Simulation summary

AlGaO3 in R3c, #161, (11-20) surface plane, d_slab = 7.3 Å | DFT (LDA) | theoretical minimum direct energy gap: 2.201 eV [expt.: AlGaO3 (alloy, R-3c): band gap 6.45 eV (film, XPS energy-loss onset)]
AuCu3Sn4 in P-3m1, #164 | MACE-MPA-0 (machine-learned potential) | arithmetic mean of the Voigt and Reuss shear moduli: 21.99 GPa | isotropic Young's modulus in the Voigt–Reuss–Hill (VRH) scheme: 59.81 GPa | elastic stiffness coefficient c11: 94.32 GPa | elastic stiffness coefficient c12: 67.57 GPa | elastic stiffness coefficient c13: 48.90 GPa | elastic stiffness coefficient c33: 122.5 GPa
Cd2HgS3 in P3m1, #156, neutral Hg antisite on the S site (site 1 of 6), calculated in a cell of 36 atoms | DFT-PBEsol | theoretical largest energy gap near the Fermi level: 0.276 eV | theoretical occupied-unoccupied gap: 0.142 eV
MoSSe in P63mc, #186, 2D form, 2 ML | DFT (LDA) | cleavage energy: 0.35 J/m^2
Ge2PbSi in P-4m2, #115 | AM05 | density of electronic states g(E) within roughly 0.4 eV on either side of the Fermi level: 0.115 states/eV per atom | Γ-point frequency of the computational cell's topmost phonon branch: 352.8 cm^-1 | formation energy referenced to the F-43m phases of SiGe and PbGe: 77.47 meV/atom
As4TlY3Zn in P-43m, #215 | rev-vdW-DF2 | CBM effective mass: 0.68 m_e
GeSi22Sn in P1, #1 | RPBE | directional harmonic mean hole mass ⟨1/mh*⟩⁻¹: 0.209 m_e | formation energy referenced to the Cm phases of GeSi11 and SnSi11: 0.835 meV/atom
Al2Ga4S3Se3 in Cm, #8 | r2SCAN+D3(BJ) | calculated density: 3.988 g/cm^3 | mean distance to the closest neighbouring atom: 2.350 Å | a: 19.01 Å | lattice parameter b: 3.665 Å | lattice constant c: 8.225 Å | cell angle beta (conventional cell): 104.5 deg
As2Pd, (001) surface slab, approximately 9 Å thick, with Sb on the outermost As sites | DFT-PBEsol | theoretical VBM–CBM gap: 0.00 eV
ordered In0.6Al0.4N in R3m, #160, substitutional Pb on the In site (site 2 of 3), 1 out of 12 | r2SCAN+rVV10 (remark: doubtful: the moment doesn't fit the electron count, so bands are partly filled on this k-mesh) | net spin magnetic moment per cell: 0.778 μB | maximum local spin moment: 0.211 μB
FH2K9Te3 in P-3m1, #164, substitutional Cl on the Te site (site 2 of 2), 1 out of 6 | WC | net spin magnetic moment per cell: 1 μB | maximum local spin moment: 0.196 μB
BAs in Fmm2 | DFT-r2SCAN (remark: doubtful: it includes the strain energy of another functional's geometry) | E_f: 0.30 eV per atom
In2AlP2As in P3m1, (11-20) surface, 10.4 Å film | HSE06@PBE | theoretical VBM–CBM gap: 1.72 eV
rhombohedral AlBiO3 in R3c, #161, (11-20) surface plane, d_slab = 8.1 Å | SevenNet-l3i5 (machine-learned potential) | surface energy γ: 0.98 J/m^2
Mg3Sb2 in P-3m1, Li substituting for Mg (7-fold site), 1 in 27 | DFT-r2SCAN | substitution energy: 0.19 eV
BaCd2Sb2 in P-3m1, (10-11) surface, 3.7 Å film | DFT (LDA) | ionization potential: 3.96 eV